First-principles data

| compound | space group | functional | remark | heat of formation [eV/atom] | experimental value |
|---|---|---|---|---|---|
| tetragonal silver thiophosphate | #121 | DFT-LDA | - | -0.24 | - |
| cubic MgPtRhSc | #216 | PET-OMAD-S (machine-learned potential) | - | -0.92 | - |
| Ti4AgC2Sb | P-6m2 | HSE06 hybrid DFT | doubtful: it includes the strain energy of another functional's geometry | -0.66 | - |
| Pb3Hf2ZrO9 | P3m1 | MS0 | doubtful: it includes the strain energy of another functional's geometry | -2.66 | - |
| La2PtMgN | P4/mmm | r2SCAN meta-GGA | - | -1.00 | - |
| rhombohedral GaO2Pd | #166 | SevenNet-0 (machine-learned potential) | - | -1.23 | - |
| rhombohedral IrKS2 | #166 | DFT (PBEsol) | - | -0.78 | - |
| Ti4AlAsN2 | P-6m2 | SCAN | - | -1.36 | - |
| rhombohedral Al4As4InN | #160 | LAK | doubtful: it includes the strain energy of another functional's geometry | -0.50 | - |
| triclinic N2Nb2OS | #2 | MACE-MPA-0 (machine-learned potential) | - | -1.21 | - |
| tetragonal AgF5ORb2Zr | #107 | AM05 | - | -2.81 | - |
| trigonal FeSc5Se6 | #162 | PET-OMat-S (machine-learned potential) | not the ground state | -1.37 | - |
| TaNbO2I4 | Cm | DFT (PBEsol) | doubtful: it includes the strain energy of another functional's geometry | -1.51 | - |
| orthorhombic Al2GaN3 | #71 | DFT-LDA | - | -1.17 | - |
| Y2CuGa | P4/mmm | AM05 | doubtful: it includes the strain energy of another functional's geometry | -0.41 | - |
| monoclinic As2Ga2InP | #8 | PET-OMAD-S (machine-learned potential) | - | -0.28 | - |
| monoclinic ordered Cs0.5K0.5SbO2 | #5 | OFR2 | doubtful: it relaxed to a cell whose proportions differ from the given one's by over 8% | -1.54 | - |
| Hf3Zn2Sn | P4/mmm | r2SCAN meta-GGA | - | -0.19 | - |
| orthorhombic BeCd4Se3Te2 | #44 | DFT (PBEsol) | - | -0.46 | - |
| monoclinic Cl2HgO2PbSn | #8 | r2SCAN meta-GGA | - | -1.11 | - |
| tetragonal F6InK2Na | #87 | r2SCAN meta-GGA | - | -3.00 | - |
| cubic CoGeSn | #216 | DFT-LDA | - | -0.16 | - |
| CaAgTeI | R-3m | SCAN | doubtful: it includes the strain energy of another functional's geometry | -1.22 | - |
| Zr2Ir3In2 | R-3m | mBEEF | - | -0.69 | - |
| tetragonal NbRu4Ti3 | #123 | r2SCAN meta-GGA | - | -0.70 | - |
| tetragonal CuH2N | #113 | RPA@r2SCAN | - | 0.24 | - |
| tetragonal Bi2Fe | #140 | PET-OMat-S (machine-learned potential) | - | 0.31 | - |
| triclinic AlCu2S3SeTl | #1 | DFT-LDA | - | -0.56 | - |
| orthorhombic Mg3MoN4 | #31 | PET-OMAD-S (machine-learned potential) | - | -0.90 | - |
| zinc-blende gallium nitride | #216 | r2SCAN+D3(BJ) | doubtful: it includes the strain energy of another functional's geometry | -0.65 | GaN (P63mc): formation enthalpy = -160 kJ/mol (298 K, thermochemical tables) |
| monoclinic Cd2PbSe3SrTe | #6 | vdW-DF3-opt1 | - | -0.82 | - |
| tetragonal Al2GaTi | #139 | DFT (PBEsol) | - | -0.44 | - |